First-principles data

PBE+U predicts that ordered Ge0.5Sn0.5O2 (space group F-43m) has a computed lowest direct bandgap of 1.812 eV.
PBE gives MoTiN2 (space group C2) a computed energy band gap of 0.0 eV.
As measured, unstrained In0.5Ga0.5P (alloy, F-43m) has a highest zone-centre phonon of 372 cm⁻¹ (infrared transmission). PBEsol gives ordered In0.5Ga0.5P (space group P3m1) (-1.2% biaxial strain in the (0001) plane) (remark: without LO-TO splitting) an ω_max(Γ) of 358 cm-1.
PBEsol predicts that Cd2ZnTe3 (space group Imm2) (+1.5% uniaxial strain along [001], other dimensions held) has a mean nearest-neighbour distance of 2.703 Å, a minimum first-shell coordination distance d_min of Zn of 2.639 Å and a distance from Zn to its farthest first-shell neighbor of 2.673 Å.
PBEsol predicts that Ge2N2O (space group Cc) (+1% uniaxial strain along [010], other dimensions held) has an electron band mass of 0.31 m0.
r²SCAN gives ordered W0.5Mo0.5Al5 (space group P312) (-0.75% uniaxial strain along [1-100]) a DOS near EF (about ±0.4 eV) of 0.167 states/eV per atom, an E_strain of 0.684 meV per atom and a uniaxial tensile stress (negative in compression) of -1.946 GPa.
PBEsol gives ordered W0.5Mo0.5 (space group R-3m) (at 6 GPa) a DOS near EF (about ±0.2 eV) of 0.751 states/eV per atom and an average vF of 6.946 10⁵ m/s.
PBEsol gives ordered Ge0.25Si0.75C (space group R3m) (at 15 GPa) a volume per atom of 10 Å³ per atom.
PBE+D3(BJ) predicts that β-H2CdO2 (-0.8% biaxial strain in the (0001) plane) has a computed lowest direct bandgap of 2.066 eV.
PBEsol gives PbCdSe2 (space group P3m1) a directional harmonic mean hole mass ⟨1/mh*⟩⁻¹ of 0.634 m0.
In the lab, unstrained NaS (R-3m) shows a volume of 26.23 Å³/atom (diffraction). CHGNet 0.3.0 (machine-learned potential) predicts that β-NaS (space group P6_3/mmc) (+2% biaxial strain in the (0001) plane) has a volume per atom of 23 Å³ per atom.
PBE+D3(BJ) predicts that LiBaBi (space group P-62m) (-1% uniaxial strain along [0001]) has a volume per atom of 32 Å³ per atom.